Computed values

zirconium germanate (ZrGeO4) (I4_1/a), Te_{Ge}, sublattice concentration 1/4 / r2SCAN+rVV10 / substitutional energy: 4.28 eV
ScAuAgGa, thin (110)-oriented layer, approx. thickness 9 Å, Cu instead of the outermost Ag / HSE06 / work function φ: 3.89 eV
1T-niobium disulphide, N_{S}, sublattice concentration 1/18 / HISS / average DOS within approximately ±0.4 eV of the Fermi level: 0.234 states/eV per atom
KRhF6 (R-3), (11-20) surface, 7.5 Å slab / r2SCAN / magnetic moment per atom: 0.25 Bohr magnetons per atom
CaAg2AlS4 (I-42m), neutral Vac_{Ag}, relative to the pure elements, supercell of 32 atoms / SCAN (remark: doubtful: it includes the strain energy of another functional's geometry) / E_form: 0.70 eV
Fe2Al (I41/amd), (110) surface, 3.8 Å film / r2SCAN (remark: doubtful) / spin polarisation near the Fermi level: -24.28 %
YCu4Al2 (I4/mmm) / mBEEF / R(589 nm): 53.78 % / index of refraction at 589 nm: 2.966 / imaginary refractive index (589 nm): 3.153 / index of refraction at 193 nm: 1.085 / imaginary refractive index (193 nm): 1.971
Zr6InAl (Pm-3), Hf_{Zr}, sublattice concentration 1/24 / PBEsol / a: 5.525 Å / mean distance between the dopant and its 14 nearest neighbours: 3.205 Å / relative change in volume per atom: -0.108 %
Cd2SSe (I2_12_12_1), neutral Vac_{Se} (site 1 of 2), relative to the pure elements, supercell of 32 atoms / PET-MAD-S 1.6+D3(BJ) (machine-learned potential) / E_form: 3.11 eV
Sr2Au2Al (Fdd2) / HSE12s / average DOS within approximately ±0.4 eV of the Fermi level: 0.507 states/eV per atom
MgAu4Zn2Al (R-3m), Pb_{Al}, sublattice concentration 1/4 / PBEsol / substitutional energy: 1.70 eV
beta-sodium gallate / HSE03 / calculated E_g (direct): 4.396 eV
CaAg2GeF8 (Cmmm), (010) surface, 7.6 Å slab / HSE06 / γ_surf: 0.05 J/m^2
Pd6Au2Ag (C2/m) / r2SCAN / shortest interatomic contact: 2.770 Å
Ga3N2P (I-4m2), neutral Vac_{P}, supercell of 30 atoms / HSE06 / calculated largest E_g near the Fermi energy: 1.448 eV / calculated HOMO-LUMO energy gap ΔE_HL: 0.000 eV
Ba4Co3NiGa8 (Cm) / HSE06 / calculated E_g: 0.00 eV
Ca3Ga4Al2 (C2/m), neutral Vac_{Ca} (12-fold site), relative to the pure elements, supercell of 27 atoms / HSE06 (remark: doubtful: it includes the strain energy of another functional's geometry) / E_form: 2.63 eV
Ni5GaBi (P4/mmm), neutral Bi_{Ni} (12-fold site), supercell of 28 atoms / LDA / average DOS within approximately ±0.4 eV of the Fermi level: 0.607 states/eV per atom
germanium(IV) sulfide (GeS2) (P4_2/nmc), Re_{Ge}, sublattice concentration 1/8 / r2SCAN+SOC (remark: doubtful: the moment doesn't fit the electron count, so bands are partly filled on this k-mesh) / M_tot per cell: 0.838 μ_B / largest local spin magnetic moment μ_spin: 0.528 μ_B / largest absolute orbital contribution to an atom's magnetic moment: 0.219 μ_B
orthorhombic LaTiO3 (Pnma) / r2SCAN / a: 5.600 Å / unit-cell edge length b: 7.888 Å / lattice constant c: 5.562 Å [lab value: a = 5.616, b = 7.915, c = 5.634 Å (diffraction, on the paper's own axes)]
Pd5Ag2 (C2/c), (001) surface, 3.6 Å slab / r2SCAN / work function φ: 4.55 eV
Ba2ThAg2Se5 (C2/m) / HSE06 / calculated E_g: 1.81 eV
AgSAsO (P2_1), neutral Vac_{Ag} (site 2 of 2), supercell of 32 atoms / HSE06 / calculated largest E_g near the Fermi energy: 2.437 eV / calculated HOMO-LUMO energy gap ΔE_HL: 0.000 eV
TaAu5 (C2/m), (110) surface, 11.1 Å slab / HSE06 / average DOS within approximately ±0.2 eV of the Fermi level: 0.351 states/eV per atom